## SiTeS (Ima2, No. 46)
DD-r2SCANH results
calculated band gap: 2.3 eV

## CaLaPd2As2 (P-3m1, No. 164), uniaxial strain ∥ [11-20]: +3.6%
r2SCAN+D3(BJ) results
calculated band gap: 0.0 eV

## AlAsO4 (aluminum arsenate) (Cmmm, No. 65)
DFT-LDA results
calculated band gap: 1.7 eV

## AuBiS2 (R-3m, No. 166)
DFT (r2SCAN) results
calculated band gap: 0.9 eV

## MnFeZn2 (Fm-3m)
PBEsol+DMFT results
calculated band gap: 0.0 eV

## YW5 (P2/m)
hybrid DFT (HSE06) results
calculated band gap: 0.0 eV

## CdSn3Se4 (P4/mmm, No. 123), [100]–[001] shear strain: +4.5%
hybrid DFT (HSE06) results
calculated band gap: 0.0 eV

## Ti2PdNi3Al2 (P-4m2), +1.5% shear strain between [001] and [100]
hybrid DFT (HSE06) results
calculated band gap: 0.0 eV

## ordered Sr0.5Ca0.5RuSi0.5Ge0.5 (P4mm, No. 99)
HSEsol results
calculated band gap: 0.0 eV

## V3W2Al (P4/mmm, No. 123)
hybrid DFT (HSE06) results
calculated band gap: 0.0 eV

## CdZn2S3 (P3m1, No. 156), biaxially strained by +2.4% in the (11-20) plane
PBE0@PBE results
calculated band gap: 3.0 eV

## SrSnO3 (strontium stannate) (C2/m, No. 12)
evGW0@r2SCAN results
calculated band gap: 4.3 eV
experiment: SrSnO3 (Pnma): band gap = 4.1 eV

## LaAuZn2Ge (Fmm2, No. 42)
hybrid DFT (HSE06) results
calculated band gap: 0.0 eV

## AlB2N3 (Cm, No. 8), under 2.5 GPa pressure
RS-DDH results
calculated band gap: 4.4 eV

## ordered In0.75Al0.25Sb0.25As0.75 (Amm2, No. 38)
hybrid DFT (HSE06) results
calculated band gap: 0.6 eV

## ZrSnS3Se (P3m1)
HSE06+D3(BJ) results
calculated band gap: 1.3 eV